[DFT-PBEsol] SiO2 [P6322], Sn substituting for Si, 1 in 12: substitution energy = 4.83 eV
[DFT-PBEsol] tetragonal CdZnTe2 [I-42d], (110)-oriented surface, film thickness 6.7 Å: mean distance to the nearest neighbour = 2.624 Å, distance between the film's outermost nuclei = 4.987 Å, shortest distance between two atoms = 2.563 Å
[rVV10] orthorhombic WTe2 [Pmn2_1], ultrathin sheet, 2-layer: work function = 4.54 eV; vs experiment: WTe2 (Pmn21): work function = 4.9 eV ((001) face, laser ARPES)
[DFT-PBEsol] TaN, (10-10)-cut slab, roughly 8 angstroms thick: density of states within about 0.2 eV of the Fermi level = 0.383 states/eV per atom
[PET-OMAD-S (machine-learned potential)] hexagonal Ru3Cu [P-6m2]: elastic constant C44 = 103.2 GPa, Poisson's ratio (Hill average) = 0.286, longitudinal speed of sound in a polycrystal = 6.053 km/s, transverse speed of sound in a polycrystal = 3.311 km/s, elastic Debye temperature = 467.1 K
[WC] Nb2MoN3 [P-6m2]: density of states within about 0.4 eV of the Fermi level = 0.313 states/eV per atom
[DFT-HSE06] trigonal Zn3SSeTe [P3m1], (11-20)-oriented surface, film thickness 8.2 Å: calculated band gap = 2.73 eV
[r2SCAN+rVV10] Sc2Ge2S5 [P-3m1], sheet, 1 layer: calculated smallest direct gap = 1.114 eV
[DFT-PBE] orthorhombic Co2C [Pnnm], (001)-oriented surface, film thickness 7.1 Å: work function = 5.14 eV
[DFT-PBE] trigonal KRbAl2Ge2O8 [P3] (remark: doubtful: the cell and its end members may not have kept one structure): energy of mixing from RbAlGeO4 and KAlGeO4 in the P63 structure = 1.078 meV/atom
[rev-vdW-DF2] trigonal WMoS3Te [P3m1]: calculated widest gap near the Fermi level = 0.225 eV, calculated gap between filled and empty levels = 0.225 eV
[SevenNet-0+D3(BJ) (machine-learned potential)] monoclinic AlGaBP3 [Pm]: formation energy = -0.30 eV/atom
[DFT-PBE] rhombohedral GaAlAsSb [R3m], Ge-on-As substitution, +0.8% biaxial strain in the (0001) plane (indexed on the ordered cell), 1 in 7: lattice constant a = 4.255 Å, lattice constant c = 20.72 Å, mean distance from the doped site to its 4 nearest neighbours = 2.505 Å, change in volume per atom = 0.393 %
[HSE06@PBE] tetragonal MgNb2O6 [P-42_1m]: calculated band gap = 4.43 eV; vs experiment: MgNb2O6 (Pbcn): optical gap = 4.2 eV (single crystal, 15 K, optical absorption edge)
[PET-MAD-S 1.6 (machine-learned potential)] SiC [R-3m], P substituting for Si, 1 in 14: substitution energy = 0.43 eV
[vdW-DF-cx] rhombohedral Al2TeSe [R3m], ultrathin sheet, 2-layer: ionization energy = 5.42 eV
[DFT (LDA)] monoclinic VSnSe4 [P2/m], ultrathin sheet, 2-layer: calculated band gap = 0.00 eV
[DFT (LDA)] rutile VO2 [P42/mnm]: formation energy = -2.85 eV/atom; vs experiment: formation enthalpy = -713 kJ/mol (tetragonal)
[r2SCAN+D3(BJ)] rhombohedral In2SeS [R3m], ultrathin sheet, 2-layer: cleavage energy = 0.27 J/m2
[DFT-PBEsol] rhombohedral Sc3InN4 [R-3m], C-on-N substitution (next to 3 In and 3 Sc), C doping level: 6.25%: lattice constant a = 3.209 Å, lattice constant c = 31.11 Å, mean distance from the doped site to its 6 nearest neighbours = 2.264 Å, change in volume per atom = 0.692 %
[AM05] rhombohedral AlInB2O6 [R-3]: mean electron effective mass = 0.64 m_e
[DFT-PBEsol] monoclinic Cd2TeS [Cm]: volume = 29.1 Å³/atom
[DFT-PBE] TiNb5C3N3 [Cm], O substituting for C (site 2 of 3), 16.7% O: lattice constant a = 13.68 Å, lattice constant b = 3.130 Å, lattice constant c = 6.294 Å, mean distance from the doped site to its 6 nearest neighbours = 2.340 Å, change in volume per atom = 0.184 %
[DFT-r2SCAN] AgO [P42/mmc], B substituting for O, under -0.8% of biaxial strain in the (001) plane, 25% B (remark: doubtful: the average over energy may be far from the value at the Fermi level itself, and can even change the other way): density of states within about 0.4 eV of the Fermi level = 0.268 states/eV per atom
[MACE-MPA-0 (machine-learned potential)] VCrAs2 [Pmc21], (010) surface, 12.3 Å film: surface energy = 1.67 J/m2
[DFT-r2SCAN] beta-Nb2N, neutral vacant N site (site 1 of 2), 27-atom supercell, Nb-rich conditions (remark: doubtful: it includes the strain energy of another functional's geometry): formation energy = 0.44 eV
[DFT-r2SCAN] 1T''-NbTe2, (010)-oriented surface, film thickness 5.5 Å: calculated band gap = 0.00 eV; vs experiment: bulk NbTe2 (C2/m): band gap = 0 eV (a metal, no gap)
[optB88-vdW] monoclinic Hf4ZrTi2IrSi8 [Pm] (remark: doubtful: it includes the strain energy of another functional's geometry): formation energy = -0.64 eV/atom
[DFT (LDA)] monoclinic La2Y2N3F3 [Pm] (remark: doubtful: it includes the strain energy of another functional's geometry): formation energy = -2.79 eV/atom
[DFT (LDA)] 3R-MoSSe [R3m], ultrathin sheet, 2-layer (remark: doubtful): ionization energy = 5.98 eV
[DFT-PBEsol] tetragonal Sc2InGaN4 [P4/mmm], (110)-oriented surface, film thickness 9.0 Å: surface energy = 1.00 J/m2
[DFT-HSE06] monoclinic MgZnGe2Te6 [Pm] (remark: doubtful: it includes the strain energy of another functional's geometry): energy of mixing from MgGeTe3 and ZnGeTe3 in the Pm structure = 6.025 meV/atom